Simulation summary

r2SCAN+rVV10 predicts that YAsS3 in Ama2 (evaluated at temperature T = 600 K) has a median MFP of heat-carrying phonons of 4.6 nm, a median phonon group velocity (heat-carrying modes) of 1.9 km s⁻¹ and a median relaxation time τ of the heat carriers of 2.3 ps.

r2SCAN + SOC predicts that holes in KHSeO3 in P-1 has a (PF/τ)_max (300 K) of 12 ×10¹⁰ W/(m K² s), a (PF/τ)_max (600 K) of 16 ×10¹⁰ W/(m K² s) and a (PF/τ)_max (900 K) of 14 ×10¹⁰ W/(m K² s).

r2SCAN predicts that RbBO2 in R-3c (remark: without LO-TO splitting) has a highest Γ-point phonon frequency of 1537 cm-1.

r2SCAN+rVV10 gives K6CoS4 in P63mc (evaluated at temperature T = 300 K) a median MFP of heat-carrying phonons of 28 nm, a median phonon group velocity (heat-carrying modes) of 2.2 km s⁻¹ and a median relaxation time τ of the heat carriers of 12 ps.

r2SCAN predicts that Mg3CdO4 in Cmmm (evaluated at temperature T = 300 K) has a lattice thermal conductivity κL of an individual 100 nm crystallite along the a axis of 5.4 W/(m K), a κL along b in a single 100 nm grain of 4.9 W/(m K) and a κL along c in a single 100 nm grain of 8.0 W/(m K).

HSE06 + SOC gives holes in SrAgScTe3 in P21/m a peak thermoelectric power factor per relaxation time at 300 K for a thermopower magnitude of 100 μV/K or more of 3.2 ×10¹⁰ W/(m K² s) and a peak thermoelectric power factor per relaxation time at 600 K for a thermopower magnitude of 100 μV/K or more of 12 ×10¹⁰ W/(m K² s).

r2SCAN+rVV10 gives C8H12Br4 in P21/c a highest phonon frequency ω_max of 3154 cm-1, a phonon band center of 1133 cm-1, a Debye temperature from the mean phonon frequency of 2173 K, a largest phonon band gap of 1579 cm-1, a ZPVE of 210.6 meV/atom and a gravimetric heat capacity at constant volume (298 K) of 0.540 J g⁻¹ K⁻¹.

r2SCAN predicts that β-Zr2N2S (evaluated at temperature T = 300 K) has a frequency at which the normalised accumulated lattice thermal conductivity reaches 50% of 104 cm-1 and a frequency at which the normalised accumulated lattice thermal conductivity reaches 90% of 228 cm-1.

r2SCAN gives SrRh6SiAs3 in P-6m2 a bulk resistivity at room temperature of 33.0 μΩ cm.

HSE06 gives Ca2BiO2(AsO4) in Cmc21 a high-frequency dielectric constant of 3.39, a refractive index of 1.84, a birefringence of 0.129, an electronic zero-frequency reflectivity R(0) of 0.087 and a clamped-ion polarisability of 15.5 Å³ per formula unit.

r2SCAN+U predicts that Rb2NaVOF5 in I4mm has an rms vibrational amplitude of oxygen in the c direction at 298 K of 0.087 angstrom, a root-mean-square displacement of oxygen perpendicular to the c axis at 298 K of 0.123 angstrom, an rms vibrational amplitude of fluorine in the c direction at 298 K of 0.125 angstrom and a root-mean-square displacement of fluorine perpendicular to the c axis at 298 K of 0.119 angstrom.

Experimentally, Na2CuF4 (P21/c) has a volume of 12.26 Å³/atom (diffraction). r2SCAN gives Na2CuF4 in P21/c a V/N of 12.0 A^3/atom.

r2SCAN + SOC predicts that mobile electrons in monoclinic AgO (remark: The undoped crystal's own electrons and holes change the coefficient by 10 μV/K or more up to 10¹⁹ per cm³ at 300 K, up to 10²⁰ at 600 K and up to 10²¹ at 900 K, and the second set's often at heavier doping and lower temperature too. Those values hang on the gap, and on giving electrons and holes the same relaxation time. r2SCAN usually makes a gap too narrow. HSE06 gives these bands a gap of 0.84 eV) has a Seebeck coefficient at 900 K and a carrier concentration of 1e+18 cm⁻³ of -65 μV K⁻¹, a Seebeck coefficient at 900 K and a carrier concentration of 1e+19 cm⁻³ of -70 μV K⁻¹, a Seebeck coefficient at 900 K and a carrier concentration of 1e+20 cm⁻³ of -106 μV K⁻¹ and a Seebeck coefficient at 900 K and a carrier concentration of 1e+21 cm⁻³ of -142 μV K⁻¹.

r2SCAN predicts that calcium-ferrite-type CaGa2O4 in Pnma has an electron Fröhlich coupling constant of 1.38, a polaron binding energy for electrons of 109 meV, an effective mass of the electron polaron of 0.42 m₀ and an average LO phonon energy of 78 meV.

In experiments on BaAu2SnS4 (C2221), the density is 6.34 g/cm³ (orthorhombic, calculated from lattice parameters). r2SCAN+rVV10 gives BaAu2SnS4 in C2221 an E_hull of 0.0 meV/atom, a cohesive energy of 4.09 eV atom⁻¹, a theoretical density of 6.40 g/cc and a formation enthalpy with spin-orbit coupling of -0.881 eV atom⁻¹.

r2SCAN+U predicts that MgMnF4 in P21/c has a gravimetric heat capacity at constant volume (298 K) of 0.812 J g⁻¹ K⁻¹.